BiInS3 (space group P21/m) by HSE06 → calculated E_gap 1.96 eV [lab value: BiInS3 (Pnma): band gap = 1.3 eV (film, 500 nm, optical absorption)]
Hg3SSe2 (space group P3m1), [11-20] axis strained uniaxially by -2.4% by GAM → ΔE vs. the undeformed cell 2.098 meV atom⁻¹, uniaxial stress (+ tensile, − compressive) -0.867 GPa
ordered Mg0.25Cd0.25Zn0.5O (space group P-42m) by BLYP (remark: doubtful: it includes the strain energy of another functional's geometry) → ΔE_f -1.69 eV/atom
Li2TiN2 (space group P-3m1), [1-100] axis strained uniaxially by +2.4% by PBEsol → lowest optical phonon frequency at Γ (imaginary shown as negative) 66.88 cm-1, ⟨ε_∞⟩ 10.33, direction-averaged n(0) 3.214